First-principles data

Within PBE+U, monoclinic lutetium iron oxide LuFeO3 (Cc, monoclinic) is found to have a largest single-site spin moment (m_max) of 4.260 μB. Experiment gives LuFeO3 (P63cm) an ordered moment of 2.84 μB (for Fe, at 6 K, by neutron diffraction, on a bulk sol-gel sample).
rhombohedral MnCs4As2Cl12 (R-3m, rhombohedral) (under uniaxial strain of +1.5% in the [1-100] direction) was studied in DFT (PBE), where its largest single-site spin moment (m_max) equals 4.223 μB.